CHGNet 0.3.0 (machine-learned potential) run on OY in F-43m, #216, +2% (110) biaxial strain finished: V/N = 18.4 Å³/atom
MACE-MPA-0 (machine-learned potential) run on Ge5Sn in P-62m, #189 finished: V/N = 25.3 Å³/atom
CHGNet 0.3.0 (machine-learned potential) run on BrKO3 in R3m, #160 finished: V/N = 18.6 Å³/atom [measured: volume = 16.95 Å³/atom (diffraction)]
PBE+D3(BJ) run on ReS3SeTi in P3m1, #156 finished: V/N = 18.4 Å³/atom